DFT results

According to r2SCAN meta-GGA, the (0001) surface of W2O3 (R-3c) has a surface energy of 2.9 J/m2.

At the r2SCAN meta-GGA level, LiAgFeNbO5 (Pca21) shows a largest atomic moment of 3.59 μB, a magnetisation of 0.00 T and a lead of parallel spins over the best other order of -340 meV per magnetic atom.

According to r2SCAN+U, γ-trititanium pentaoxide (No. 15) has a volume of 11 Å³/atom. Experimentally, Ti3O5 (C2/c) has a volume of 10.68 Å³/atom (300 K, diffraction).

According to r2SCAN meta-GGA, BiWNb6 (No. 139) has a bulk modulus of 187 GPa.

According to r2SCAN+U, InMnCuO3 (No. 160) has a bulk modulus of 130 GPa.

At the r2SCAN meta-GGA level, SnInV6(011) surface (No. 38) shows a surface energy of 1.6 J/m2.

At the r2SCAN+U level, GaNiF5 (No. 15) shows a largest atomic moment of 1.74 μB, a magnetisation of 0.00 T and a lead of parallel spins over the best other order of -5 meV per magnetic atom.

According to r2SCAN meta-GGA, chalcopyrite CdSiAs2 (I-42d) has a volume of 24 Å³/atom.